Simulation summary

## Mg4CuO5 in I4/mmm, +2% biaxial strain in the (001) plane, other dimensions held
GGA-PBEsol results
electronic density of states near the Fermi level (within about 0.2 eV): 0.320 states/eV per atom
E_strained − E_unstrained: 7.960 meV atom⁻¹
mean in-plane stress (negative in compression): 6.890 GPa

## CoFeB2 in Pmn2_1, (001) in-plane biaxial strain of +1.5%
GGA-PBE results
total magnetic moment per atom: 0.29 μB per atom

## Ru2Sc3 in P6_3/m
r²SCAN results
volume per atom: 19.7 Å³ per atom

## VTi2C3 in Immm, +1% biaxial (100) strain at constant perpendicular cell length
PET-OMAD-S (machine-learned potential) results
E_strained − E_unstrained: 3.467 meV atom⁻¹
mean in-plane stress (negative in compression): 5.901 GPa

## HfLi8O6 in R-3, (0001) in-plane biaxial strain of -1%
GGA-PBE results
ε_⊥ (normal to the (0001) plane): 0.603 %

## anatase (titanium(IV) oxide), ε_[110] = +2%, uniaxial
Buckingham (force field) results
E_strained − E_unstrained: 2.246 meV atom⁻¹
σ_uniaxial (tensile > 0): 3.214 GPa

## Bi2Mn2Ba in I4/mmm, (100) in-plane biaxial strain of +2.4%
GGA-PBEsol results
largest atomic spin magnetic moment: 3.746 μB
E_strained − E_unstrained: 6.863 meV atom⁻¹
mean in-plane stress (negative in compression): 1.760 GPa
observed: Bi2Mn2Ba (I4/mmm): ordered moment 3.83 μB (for Mn, at 4 K, by neutron diffraction, on a single crystal)

## GaH2F in P4/mmm
PET-MAD-S 1.6 (machine-learned potential) results
volume per atom: 11.3 Å³ per atom

## SnSi2C3 in Cm
PET-OMat-S (machine-learned potential) results
remark: without LO-TO splitting
maximum zone-center phonon frequency (no LO-TO splitting): 856 cm-1

## Mg2Br3I in P-6m2
PET-MAD-S 1.6 (machine-learned potential) results
volume per atom: 33.0 Å³ per atom

## MgSnCdO3 in Pmm2
r²SCAN results
average electron effective mass: 0.40 mₑ

## Ga6In6TeS2Se9 in P31m, (0001) in-plane biaxial strain of +1.2%
PET-MAD-S 1.6+D3(BJ) (machine-learned potential) results
volume per atom: 27.4 Å³ per atom

## beta′-ZnAu
RPBE results
remark: doubtful
avg. Fermi velocity v_F: 15.19 10⁵ m/s

## WMoTe4 in P-6m2
HSE results
theoretical energy band gap: 1.01 eV

## wurtzite GaAs in P63mc, -1.2% biaxial strain in the (0001) plane
PET-OMat-S+D3(BJ) (machine-learned potential) results
wavenumber of the lowest-lying optical phonon at the Brillouin zone centre (negative if imaginary): 44.88 cm-1

## MoOS in P4/nmm, lattice fixed to that of ZrOS
r²SCAN results
electronic density of states near the Fermi level (within about 0.2 eV): 0.925 states/eV per atom